compound & symmetry & method & mean atomic volume [Å^3/atom] & lab value \\
\hline
potassium carbonate & Pmmn & DFT-r2SCAN & 17 & K2CO3 (P21/c): volume 15.66 Å³/atom (diffraction) \\